Simulation summary

Compound; Symmetry; Case; Method; Remark; Result; experiment
ordered Ga₀.₂₅Al₀.₇₅N; Cm; -1.5% biaxial strain in the (001) plane, other dimensions held; HSE06@PBE; -; calculated direct band gap 5.122 eV; Ga0.25Al0.75N (alloy, wurtzite, P63mc): band gap = 5.25 eV (film, 300 K, deep-UV photoluminescence)
GeIn₂STe₃; -; atomically thin sheet; PBE; doubtful; WF 4.92 eV; -